WVO4 (Pmn21, #31) (-1.5% isotropic strain within the (010) plane) was studied in DFT-PBE, where its a-axis length equals 2.796 Å, its unit-cell edge length b equals 9.695 Å, its c lattice constant equals 4.721 Å, its density equals 7.754 g/cm^3, its average nearest-neighbor distance equals 1.934 Å and its shortest bond length from V to its first coordination sphere equals 1.899 Å.

CoNiGeSi (P21, #4) (+3% [010] uniaxial strain) was studied in DFT-r2SCAN, where its DOS within ~0.2 eV of E_F equals 0.441 states/eV per atom.

LaVSe4 (P-6m2) was studied in optB88-vdW, where its total magnetic moment per atom equals 0.3 μB per atom.

ScHfCo2 (Fm-3m, #225) was studied in DFT-PBEsol, where its DOS within ~0.4 eV of E_F equals 0.673 states/eV per atom, its spin polarization near the Fermi level equals 9.51 % and its maximum site-projected spin moment equals 0.541 μ_B.

AgCu2Al (R3m, #160) was studied in EAM (force field), where its volume per atom equals 15 Å^3/atom.

Within DFT-r2SCAN, IrAl (R-3m) is found to have a DOS within ~0.4 eV of E_F of 0.466 states/eV per atom.

Pb2SnHfO6 (R3m, #160) was studied in DFT-PBE, where its calculated band gap equals 3.0 eV.

In experiments on unstrained CoSi2 (CaF2 type, Fm-3m), the density is 4.92 g/cm³. Within DFT (LDA), CaF2-type cobalt disilicide (-1.6% isotropic strain within the (110) plane) is found to have a density of 5.276 g/cm^3, an average nearest-neighbor distance of 2.264 Å, a shortest bond length from Co to its first coordination sphere of 2.264 Å, a d_max from Co to its first coordination shell of 2.286 Å and a strain perpendicular to the (110) plane of 1.321 %.

InGaAlP3 (Imm2, #44) (ε_biax = +3% in the (001) plane, all other strains zero) was studied in PBE+D3(BJ), where its calculated minimum direct band gap equals 1.067 eV.

CrMoN2 (P-3m1, #164) (P-3m1 ordering, 25% unlike pairs) was studied in DFT-PBE (remark: doubtful: the cells may differ in a second way, such as a distortion that only some of them made, so their differences needn't come from the stated change), where its DOS within ~0.4 eV of E_F equals 0.701 states/eV per atom and its relative energy E_rel (reference: Cc ordering) equals -4.225 meV atom⁻¹.

Within DFT-PBEsol, 9R Li (R-3m) is found to have a DOS within ~0.2 eV of E_F of 0.496 states/eV per atom and an average electron speed at the Fermi level of 7.673 10⁵ m/s.

In experiments on Ag (Fm-3m), the volume is 17.06 Å³/atom (diffraction). Within DFT-PBEsol, silver (Ag) (Im-3m, #229) is found to have a volume per atom of 17 Å^3/atom.

Within DFT (LDA), RbBe2BO3F2 (R32, #155) (-1% [0001] uniaxial strain) is found to have an electron effective mass m* of 0.54 m_e.

Ta3WO8 (Immm, #71) (at a pressure of 20 GPa) was studied in PET-OMat-S (machine-learned potential), where its volume per atom equals 11 Å^3/atom.

TiNiSi2 (Pmn21, #31) (+0.8% isotropic strain within the (001) plane) was studied in DFT-PBEsol, where its volume per atom equals 13 Å^3/atom.

ordered Ga0.125Al0.875As (P-4m2, #115) (+1% isotropic strain within the (001) plane) was studied in GFN1-xTB (tight binding), where its volume per atom equals 22 Å^3/atom.

Within AM05, shandite-type Pd3Pb2Se2 is found to have a volume per atom of 21 Å^3/atom.

Within DFT-PBE, Ta2Co (I4/mcm, #140) (+2% isotropic strain within the (001) plane) is found to have a DOS within ~0.2 eV of E_F of 0.915 states/eV per atom, a strain energy per atom of 15.01 meV atom⁻¹ and an average in-plane normal stress (+ tensile, − compressive) of 7.406 GPa.

Within DFT (LDA), CoNi3Ge2Si2 (Pmm2, #25) (-3.6% [010] uniaxial strain) is found to have a DOS within ~0.4 eV of E_F of 0.389 states/eV per atom.

Na2ReMoO6 (R-3, #148) (shear strain of +3.6% between the [1-100] and [0001] directions) was studied in RPBE, where its DOS within ~0.2 eV of E_F equals 0.282 states/eV per atom.

Within PET-OMat-S (machine-learned potential), SrCd2Ag (P4/mmm, #123) is found to have a min. optical phonon freq. at Γ (imag. as negative) of 64.49 cm^-1.

Nb3W3Co6Ag (Cm, #8) was studied in AM05, where its DOS within ~0.4 eV of E_F equals 1.105 states/eV per atom.

Measurements on unstrained CrO3 (Ama2) find a volume of 14.71 Å³/atom (diffraction). chromium trioxide (CrO3) (Ama2, #40) (-0.8% isotropic strain within the (010) plane) was studied in PET-MAD-S 1.6+D3(BJ) (machine-learned potential), where its volume per atom equals 14 Å^3/atom.

Within r²SCAN+D3(BJ), beta-tin (I41/amd, #141) is found to have a DOS within ~0.4 eV of E_F of 0.445 states/eV per atom.